## AlSn2N (P63/mmc, No. 194)
GGA-PBE results
remark: doubtful: the k-mesh, or the interpolation on it, may be too coarse
N(E) within ~0.2 eV of E_F: 0.422 states/eV per atom

## PbSi4C5 (R3m, No. 160)
RPBE results
orientationally averaged effective hole mass (harmonic average): 0.614 m₀

## CrTaO4 (chromium tantalate) (I41md, No. 109)
GGA-PBE results
computed electronic band gap: 1.24 eV
measured: CrTaO4 (alloy, P42/mnm): band gap = 2.82 eV (UV-vis diffuse reflectance)

## PbCdSe2 (R3m, No. 160), at 4 GPa
GGA-PBEsol results
lattice parameter a: 4.159 Å
unit-cell edge length c: 24.04 Å
density: 6.605 g/cm^3
nearest-neighbor distance averaged over all atoms: 2.639 Å
shortest bond length from Se to its first coordination sphere: 2.566 Å
maximum first-shell Se–neighbour separation r_max: 2.810 Å

## PtSSe, ultrathin sheet, +3% biaxial strain in its plane
r²SCAN results
nearest-neighbor distance averaged over all atoms: 2.451 Å
geometric thickness (center to center of the outermost atoms): 2.533 Å
shortest bond length from Se to its first coordination sphere: 2.518 Å
maximum first-shell Se–neighbour separation r_max: 2.534 Å

## Al2SeS, sheet
PBE+D3 results
in-plane ⟨Y_2D⟩: 76.57 N/m

## Lu2Se3 (lutetium(III) selenide) (R-3c, No. 167)
TPSS results
remark: doubtful: the result may have an error that comes from the set-up or the analysis
volume per atom: 25.1 Å3/atom

## CoFe (Imma, No. 74)
r2SCAN+rVV10 results
remark: doubtful: it includes the strain energy of another functional's geometry
E_f: 0.01 eV per atom

## Bi3SbTe6 (Cm, No. 8), +1% biaxial strain in the (100) plane
PBE+D3(BJ) results
lattice parameter a: 20.06 Å
lattice parameter b: 4.400 Å
unit-cell edge length c: 7.629 Å
density: 7.527 g/cm^3
nearest-neighbor distance averaged over all atoms: 3.078 Å
shortest bond length from Bi to its first coordination sphere: 3.064 Å

## Sc3C2F (P-3m1, No. 164)
HSE results
computed minimum vertical band gap: 1.254 eV

## MgCdGa2Al2O8 (Imm2, No. 44), +2% uniaxial strain along [100]
r²SCAN results
lattice parameter a: 5.975 Å
lattice parameter b: 5.983 Å
unit-cell edge length c: 8.288 Å
density: 5.136 g/cm^3
nearest-neighbor distance averaged over all atoms: 1.954 Å
shortest bond length from O to its first coordination sphere: 1.895 Å

## ZnSiN2 (zinc silicon nitride) (P-6m2, No. 187)
LDA results
lowest optical phonon frequency at Γ (imaginary shown as negative): -384.6 1/cm

## CuInCl4 (P2/m), at 2 GPa
GLLB-SC results
computed minimum vertical band gap: 2.675 eV

## 2H-SiC (P63mc), +1% biaxial strain in the (0001) plane
GGA-PBE results
static dielectric constant: 10.7
measured: unstrained SiC (6H, P63mc): static permittivity = 9.8 (300 K)

## 2H β-gallium selenide, +2.4% biaxial strain in the (0001) plane
CHGNet 0.3.0+D3(BJ) (machine-learned potential) results
volume per atom: 24.4 Å3/atom
measured: unstrained GaSe (P63/mmc): volume = 24.24 Å³/atom (diffraction)

## SbNbH8 (Cmmm, No. 65)
PBE+D3(BJ) results
E_f: 0.36 eV per atom